Computed values

[PBEsol] trigonal PtSeTe in P3m1, No. 156, uniaxial [11-20] strain of +1.2%: lattice constant a = 3.916 Å, lattice constant c = 4.907 Å, D_calc = 10.15 g/cm^3, average nearest-neighbor distance = 2.596 Å, distance from tellurium to the closest atom in its first coordination shell = 2.644 Å, distance from tellurium to the furthest atom in its first coordination sphere = 2.652 Å
[PBE] trigonal ordered In0.5Al0.5N in P3m1, No. 156: lattice constant a = 3.336 Å, lattice constant c = 5.494 Å, D_calc = 5.324 g/cm^3, average nearest-neighbor distance = 1.969 Å, distance from aluminum to the closest atom in its first coordination shell = 1.881 Å, distance from aluminum to the furthest atom in its first coordination sphere = 2.003 Å
[PBEsol] HfTiNb2N4 in P2/m, -0.5% uniaxial strain along [001]: lattice constant a = 5.344 Å, lattice parameter b = 3.083 Å, lattice constant c = 5.356 Å, D_calc = 9.336 g/cm^3, average nearest-neighbor distance = 2.159 Å, distance from titanium to the closest atom in its first coordination shell = 2.133 Å
[PBEsol] orthorhombic Ag2In2TeSe3 in Fmm2, No. 42: lattice constant a = 8.492 Å, lattice parameter b = 8.650 Å, lattice constant c = 12.46 Å, D_calc = 5.879 g/cm^3, average nearest-neighbor distance = 2.621 Å
[PBE] LuAlO3 in R3m, -3% biaxial strain in the (0001) plane: lattice constant a = 3.281 Å, lattice constant c = 18.23 Å, D_calc = 7.324 g/cm^3, average nearest-neighbor distance = 1.953 Å, distance from oxygen to the closest atom in its first coordination shell = 1.888 Å, strain component in the direction normal to (0001) = 3.020 %; vs experiment: unstrained LuAlO3 (perovskite, Pnma): density 8.34 g/cm³ (single crystal)
[PBEsol] tetragonal LaBiAl2O6 in P42/mcm, No. 132, at 12 GPa: lattice constant a = 5.213 Å, lattice constant c = 7.484 Å, D_calc = 8.129 g/cm^3, average nearest-neighbor distance = 1.981 Å, distance from lanthanum to the closest atom in its first coordination shell = 2.449 Å, distance from lanthanum to the furthest atom in its first coordination sphere = 2.817 Å
[PBE] Ge3Si3N8 in R-3m, +1% biaxial strain in the (0001) plane: lattice constant a = 5.761 Å, lattice constant c = 13.93 Å, D_calc = 5.155 g/cm^3, average nearest-neighbor distance = 1.864 Å, distance from nitrogen to the closest atom in its first coordination shell = 1.791 Å, distance from nitrogen to the furthest atom in its first coordination sphere = 2.012 Å
[r2SCAN] δ-molybdenum mononitride in P63mc, No. 186, uniaxial [1-100] strain of -1%: lattice constant a = 5.713 Å, lattice constant c = 5.641 Å, D_calc = 9.092 g/cm^3, mean strain normal to the load axis = 0.264 %; vs experiment: unstrained MoN (hexagonal delta, P63mc): a = 5.742, c = 5.619 Å (powder XRD); unstrained MoN (hexagonal): density 9.2 g/cm³ (298 K)
[rVV10] monoclinic Ge4STeSe2 in Pm, No. 6: lattice constant a = 4.573 Å, lattice parameter b = 3.973 Å, lattice constant c = 11.30 Å, D_calc = 4.917 g/cm^3, average nearest-neighbor distance = 2.587 Å, conventional unit-cell parameter β = 90.76 degrees
[PBEsol] hexagonal ordered W0.4Mo0.6N in P-6m2, No. 187, biaxially strained by -1.6% in the (0001) plane: lattice constant a = 2.800 Å, lattice constant c = 14.41 Å, D_calc = 12.31 g/cm^3, average nearest-neighbor distance = 2.152 Å, distance from nitrogen to the closest atom in its first coordination shell = 2.140 Å, distance from nitrogen to the furthest atom in its first coordination sphere = 2.199 Å
[rev-vdW-DF2] trigonal GeSn2C3 in P3m1, No. 156: lattice constant a = 3.057 Å, lattice constant c = 11.35 Å, D_calc = 6.257 g/cm^3, average nearest-neighbor distance = 1.984 Å, distance from carbon to the closest atom in its first coordination shell = 1.448 Å, distance from carbon to the furthest atom in its first coordination sphere = 1.848 Å
[PBE] orthorhombic Er6Ni2Ga in Immm, No. 71: lattice constant a = 9.169 Å, lattice parameter b = 9.448 Å, lattice constant c = 9.851 Å
[PBE] hexagonal MgY6Ag in P-6m2, No. 187: lattice constant a = 6.975 Å, lattice constant c = 5.492 Å, D_calc = 4.776 g/cm^3, average nearest-neighbor distance = 3.373 Å
[rev-vdW-DF2] hexagonal ordered W0.5Mo0.5Te2 in P-6m2, No. 187: lattice constant a = 3.549 Å, lattice constant c = 14.10 Å, D_calc = 8.527 g/cm^3, average nearest-neighbor distance = 2.741 Å
[PBE] monoclinic Sn3GeSi2N8 in Pm, No. 6, biaxially strained by +0.75% in the (001) plane: lattice constant a = 8.347 Å, lattice parameter b = 3.227 Å, lattice constant c = 8.334 Å, D_calc = 5.035 g/cm^3, average nearest-neighbor distance = 1.847 Å, distance from tin to the closest atom in its first coordination shell = 1.999 Å
[PBE] tetragonal Y5Co2Sb in I4/mcm, No. 140: lattice constant a = 7.615 Å, lattice constant c = 13.42 Å
[r2SCAN] WGeSi in Ibam, +1.2% uniaxial strain along [010]: lattice constant a = 7.972 Å, lattice parameter b = 9.379 Å, lattice constant c = 4.613 Å, D_calc = 10.96 g/cm^3, average nearest-neighbor distance = 2.614 Å, distance from silicon to the closest atom in its first coordination shell = 2.613 Å
[rev-vdW-DF2] trigonal NbMoSSe3 in P3m1, No. 156, biaxially strained by -0.5% in the (0001) plane: lattice constant a = 3.321 Å, lattice constant c = 12.76 Å, D_calc = 6.236 g/cm^3, average nearest-neighbor distance = 2.529 Å, distance from molybdenum to the closest atom in its first coordination shell = 2.435 Å, distance from molybdenum to the furthest atom in its first coordination sphere = 2.553 Å
[PBEsol] tetragonal AlTaO4 (aluminium tantalate) in P-4m2, No. 115, at 4 GPa: lattice constant a = 3.371 Å, lattice constant c = 5.056 Å, D_calc = 7.860 g/cm^3, average nearest-neighbor distance = 1.905 Å, avg. NN distance at the Al site (4 neighbors) = 1.903 Å; vs experiment: AlTaO4 (alumotantite, Pbcn) at ambient pressure: density 7.47 g/cm³
[PBEsol] trigonal Sr2VSnS6 in P-3m1, No. 164, at 4.5 GPa: lattice constant a = 6.420 Å, lattice constant c = 5.663 Å, D_calc = 4.414 g/cm^3, average nearest-neighbor distance = 2.564 Å, distance from strontium to the closest atom in its first coordination shell = 3.214 Å, distance from strontium to the furthest atom in its first coordination sphere = 3.290 Å
[PBE+D3(BJ)] trigonal HfTe2 (hafnium ditelluride) in P-3m1, No. 164, biaxially strained by -1% in the (0001) plane: lattice constant a = 3.850 Å, lattice constant c = 6.599 Å, D_calc = 8.504 g/cm^3, average nearest-neighbor distance = 2.866 Å, distance from tellurium to the closest atom in its first coordination shell = 2.866 Å, distance from tellurium to the furthest atom in its first coordination sphere = 2.866 Å; vs experiment: unstrained HfTe2 (octahedral, P-3m1): a = 3.949, c = 6.651 Å (metal-rich sample)
[PBE] trigonal TaNbCN in P3m1, No. 156, biaxially strained by -1.2% in the (0001) plane: lattice constant a = 3.228 Å, lattice constant c = 5.969 Å, D_calc = 9.245 g/cm^3, average nearest-neighbor distance = 2.040 Å, distance from carbon to the closest atom in its first coordination shell = 2.041 Å, distance from carbon to the furthest atom in its first coordination sphere = 2.084 Å
[PBEsol] tetragonal La2YScO6 in P4/mmm, No. 123, at 3 GPa: lattice constant a = 4.135 Å, lattice constant c = 8.222 Å, D_calc = 5.995 g/cm^3, average nearest-neighbor distance = 2.199 Å, avg. NN distance at the Y site (6 neighbors) = 2.091 Å
[PBE+U] monoclinic Ba2FeIn2O6 in C2/m, No. 12: lattice constant a = 5.605 Å, lattice parameter b = 5.419 Å, lattice constant c = 12.28 Å, conventional unit-cell parameter β = 102.3 degrees